First-principles data

- ordered In$_{0.25}$Ga$_{0.75}$P$_{0.875}$As$_{0.125}$ in Cm, No. 8, neutral P monovacancy (site 5 of 5), 32-atom cell: HSE06 calculated largest energy gap near the Fermi level 0.425 eV, calculated energy of the lowest unoccupied state relative to the highest occupied state 0.000 eV
- Hf$_{4}$CoAg in P4/mmm, No. 123, (110) facet, 4.5 Å film: mBEEF E$_{vac}$ − E$_{F}$ 3.8 eV
- Mg2Rh5GaB2 in P4/mbm, Cd substituting for Ga, 1 in 4: HSE06 substitution energy E$_{sub}$ 2.1 eV
- chromium(III) phosphide in I4$_{1}$md, No. 109: PBEsol V/N 12 Å³/atom [expt.: CrP (Pnma): volume = 12.47 Å³/atom (diffraction)]
- Bi$_{3}$SbS$_{2}$Te$_{4}$ in Pm, No. 6: rVV10 (remark: doubtful: the gap is so narrow that the bands may be inverted) hole conductivity effective mass (directional harmonic mean) 0.162 m0
- Sb3Se4 in R-3m, P substituting for Se (3-fold site), 1 in 16: HSE06+D3(BJ) DOS within ~0.4 eV of E$_{F}$ 0.330 states/eV per atom
- YAl$_{6}$ in P4/nbm, No. 125, neutral O interstitial defect, 28-atom cell: PBEsol DOS within ~0.4 eV of E$_{F}$ 0.285 states/eV per atom
- NbWMo$_{6}$ in P4/mmm, No. 123, neutral Nb monovacancy, 32-atom cell: HSE06 DOS within ~0.4 eV of E$_{F}$ 0.476 states/eV per atom